Calculated properties

Compound, Space group, System, Method, Remark, Theoretical VBM–CBM gap [eV], experiment
scheelite-type WSrO4, -, -1.6% axial strain in the [110] direction, TASK, -, 5.49, -
orthorhombic V2O5, "Pmmn, orthorhombic", shear strain of +0.75% between the [010] and [100] directions, DFT-r2SCAN, doubtful: two programs disagree under PBEsol, 2.20, "unstrained V2O5 (orthorhombic Pmmn): optical gap 2.08 eV (powder, 300 K, UV-vis diffuse reflectance)"